At the DFT-r2SCAN level, LaZn (space group Pm-3m) shows an atomic volume of 26.5 Å³/atom. Experimentally, it has a volume of 26.37 Å³/atom (diffraction).
At the DFT-PBE level, orthorhombic Lu3Co2Si3 (space group Cmcm) shows an E_f of -0.78 eV per atom.
At the DFT-PBEsol level, TaW2Ti (space group Pmmm) (on the lattice of TaW2Mo) shows a mean nearest-neighbour distance of 2.744 angstrom and a mean distance between the titanium site and the 8 closest atoms of 2.750 angstrom.
According to DFT-r2SCAN, orthorhombic WMoO6 (space group Amm2) (+2.4% shear strain between [100] and [010]) has a calculated minimum vertical band gap of 1.506 eV.